Computed values

beta-GaSe, uniaxially strained by -2% along [11-20] by MACE-MPA-0+D3(BJ) (machine-learned potential) -> mean atomic volume 24.6 Å³/atom; vs experiment: unstrained GaSe (P63/mmc): volume 24.13 Å³/atom (diffraction)
ZnGaAlS<sub>4</sub> (I-4), at 1 GPa by r2SCAN meta-GGA -> mean atomic volume 20.5 Å³/atom
C4H4N8O2 (P21/c), -1.2% uniaxial strain along [001] by r2SCAN+D3(BJ) -> mean atomic volume 9.8 Å³/atom; vs experiment: unstrained C4H4N8O2 (P21/c): volume 10.03 Å³/atom (153 K, diffraction)
Ga<sub>2</sub>Al<sub>2</sub>PSb<sub>3</sub> (P1) by DFT (PBEsol) -> mean atomic volume 26.5 Å³/atom
Co2PtNi2Al5 (P4mm) by mBEEF -> mean atomic volume 11.9 Å³/atom
C<sub>19</sub>H<sub>14</sub>F<sub>6</sub>N<sub>2</sub> (P-1), at 1.5 GPa by r2SCAN+rVV10 -> mean atomic volume 9.0 Å³/atom; vs experiment: C19H14F6N2 (P-1) at ambient pressure: volume 10.38 Å³/atom (90 K, diffraction)
MgHgPb2As4 (I-4), +0.5% biaxial strain in the (001) plane by DFT (PBEsol) -> mean atomic volume 29.5 Å³/atom
Cd2Mn2SSe3 (P1), -1.2% uniaxial strain along [001] by DFT (PBEsol) -> mean atomic volume 24.7 Å³/atom
FePdS<sub>2</sub> (P-6m2), uniaxially strained by -2% along [0001] by DFT (PBEsol) -> mean atomic volume 14.6 Å³/atom
layered perovskite Sr2RuO4 (I4/mmm), at 10 GPa by CHGNet 0.3.0 (machine-learned potential) -> mean atomic volume 13.2 Å³/atom; vs experiment: Sr2RuO4 (I4/mmm) at ambient pressure: volume 13.55 Å³/atom (100 K, diffraction)
HfCuSiAs (P4/nmm) by r2SCAN meta-GGA -> mean atomic volume 15.8 Å³/atom
Sn<sub>5</sub>S<sub>2</sub>Se<sub>2</sub>Te (R3m), at 1 GPa by r2SCAN meta-GGA (remark: doubtful: the cell's symmetry or starting geometry may have kept it from a lower structure) -> mean atomic volume 26.6 Å³/atom
post-perovskite Fe<sub>2</sub>O<sub>3</sub> by PET-OMat-S (machine-learned potential) -> mean atomic volume 9.9 Å³/atom; vs experiment: Fe2O3 (R-3c): volume 10.06 Å³/atom (diffraction)
Mg<sub>2</sub>Sc<sub>2</sub>O<sub>5</sub> (P6<sub>3</sub>/mmc), uniaxially strained by -3% along [1-100] by r2SCAN meta-GGA -> mean atomic volume 12.1 Å³/atom
AuGeSb (F-43m), uniaxially strained by +3% along [110] by r2SCAN meta-GGA -> mean atomic volume 23.5 Å³/atom
Mg2GeSn3O6 (Cm) by HSE06 hybrid DFT -> mean atomic volume 17.4 Å³/atom
InSbS<sub>2</sub> (C2/m) by DFT (PBEsol) -> mean atomic volume 25.9 Å³/atom
Mg3CdHfO6 (R3m) by PET-OMat-S (machine-learned potential) -> mean atomic volume 13.6 Å³/atom
CoZnAl<sub>2</sub> (Cmcm) by HSE03 (remark: doubtful) -> mean atomic volume 14.1 Å³/atom
YIrGe<sub>2</sub> (Cmcm) by HSE06 hybrid DFT -> mean atomic volume 19.3 Å³/atom
Mg<sub>2</sub>Sc<sub>2</sub>Hf (I4/mmm) by r2SCAN meta-GGA -> mean atomic volume 23.1 Å³/atom
Fe<sub>2</sub>CoPt<sub>2</sub>Ni<sub>3</sub> (Pmmm), uniaxially strained by -1.5% along [100] by MACE-MPA-0 (machine-learned potential) -> mean atomic volume 12.5 Å³/atom
Ga<sub>5</sub>AgSeS<sub>7</sub> (R3m) by DFT (PBEsol) -> mean atomic volume 19.3 Å³/atom
Hf<sub>3</sub>ZrSb<sub>2</sub>As<sub>2</sub> (P-3m1), (10-10)-plane biaxial strain: +3% by r2SCAN meta-GGA -> mean atomic volume 22.5 Å³/atom